First-principles data

r2SCAN+rVV10 gives InHf2ZrS6 (R-3) a V/N of 25.9 Å3/atom. DFT (r2SCAN) predicts that YNi2Zn3 (P6/mmm) has a V/N of 15.1 Å3/atom. In experiments on PbSc2S4 (Pnma), the volume is 21.40 Å³/atom (diffraction). DFT (r2SCAN) predicts that PbSc2S4 (Cmcm) has a V/N of 21.8 Å3/atom. r2SCAN+rVV10 predicts that YRu2Sb (Fm-3m) has a V/N of 17.4 Å3/atom. DFT (r2SCAN) predicts that Ti2Au3N (P-3m1) has a V/N of 14.9 Å3/atom. DFT (r2SCAN) predicts that TaMnB (Pnma) has a V/N of 11.3 Å3/atom. r2SCAN+rVV10 predicts that Al8O7Cl8 (Cmm2) has a V/N of 15.3 Å3/atom. vdW-DF3-opt2 gives BiAlO3 (R-3) a V/N of 14.2 Å3/atom.